Computed values

According to MACE-MPA-0 (machine-learned potential), orthorhombic Ba₃Sn₂O₇ [Cmmm] (-0.8% biaxial strain in the (100) plane) has an elastic strain energy of 0.787 meV per atom and an average in-plane stress (tensile positive) of -0.982 GPa.
At the HSE06 hybrid DFT level, monoclinic Cu₂GeS₃ (-1% biaxial strain in the (100) plane) shows a calculated electronic band gap of 1.5 eV. Experimentally, unstrained Cu2GeS3 (Cc) has a band gap of 1.59 eV (exciton photoluminescence).
At the r2SCAN meta-GGA level, PbMoF6 [R-3] shows a mean density of states in a window of roughly ±0.2 eV centred on EF of 0.971 states/eV per atom, a spin polarization around the Fermi energy of 100 % and a largest atomic spin magnetic moment of 1.745 μ_B.
According to HSE06 hybrid DFT, monoclinic BaMg₂Si₂O₇ [C2/c] (+2% uniaxial strain along [100]) has a CBM effective mass of 0.42 m0.
According to GGA-PBEsol, tetragonal Ru₄PdGa₅ [P4/mmm] has a lowest Γ-point phonon frequency excluding acoustic modes (imaginary reported as negative) of 59.73 cm-1.
At the r2SCAN meta-GGA level, tetragonal CoAg₂Cu₂ [I4/mmm] (+2% biaxial strain in the (001) plane) shows a net magnetic moment μ of 0.4 Bohr magnetons per atom.
At the GGA-PBEsol level, orthorhombic Pt₃Ni₃Cd₂ [Pmmm] (spins ferromagnetic) shows a net magnetic moment μ of 0.2 Bohr magnetons per atom.
At the rVV10 level, monoclinic C₃H₆O [P2₁/c] shows a CBM effective mass of 3.32 m0.
At the PBEsol+U level, rhombohedral NiCo₂HfO₆ [R3] (+2.4% biaxial strain in the (0001) plane) (remark: doubtful: the cells may be in different spin or electronic states, so their differences needn't come from the stated change) shows a net magnetic moment μ of 0.4 Bohr magnetons per atom.
At the HSE12s level, tetragonal HfIr [P4/mmm] shows a mean density of states in a window of roughly ±0.2 eV centred on EF of 0.505 states/eV per atom and an avg. Fermi velocity vF of 7.094 10⁵ m/s.
According to rVV10, triclinic C₃₀H₁₂O₄ [P1̄] (at 4 GPa) has a lattice parameter along the a axis of 8.518 Å, a cell parameter along the b axis of 9.105 Å, a c lattice constant of 11.30 Å, a crystal density of 1.914 g/cm3, an average nearest-neighbour interatomic distance of 1.219 Å and a min. C–1NN distance of 1.079 Å. In experiments on C30H12O4 (P-1), a = 9.009, b = 9.437, c = 12.056 Å (single crystal, 298 K, synchrotron single-crystal X-ray diffraction, on the paper's own axes).
At the SevenNet-l3i5 (machine-learned potential) level, MgRh2CoC [P4/mmm] shows a Hill shear modulus of 57.67 GPa, an E_VRH of 158.5 GPa, a single-crystal elastic constant C11 of 338.7 GPa, a single-crystal elastic constant C12 of 141.6 GPa, a single-crystal elastic constant C13 of 156.3 GPa and a single-crystal elastic constant C33 of 302.3 GPa.